Calculated properties

| formula | symmetry | theory | vibrationally corrected PBEsol equilibrium volume at 300 K [A^3/atom] | experiment |
|---|---|---|---|---|
| HoZn2 | Imma | PBEsol, at 300 K with vibrations | 19.03 | volume = 19.97 Å³/atom (diffraction) |
| OsZrSb | F-43m | PBEsol, at 300 K with vibrations | 21.05 | - |